First-principles data

| Compound | Space group | Case | Functional | Result | expt. |
|---|---|---|---|---|---|
| Pb2SSe | P-1 | C2/m order | PBEsol0 | calculated band gap 1.2 eV | PbS0.5Se0.5 (alloy, Fm-3m): band gap 0.33 eV (300 K) |
| W2Mo2Se7Te | P3m1 | - | GFN1-xTB (tight binding) | volume 19 Å³ per atom | - |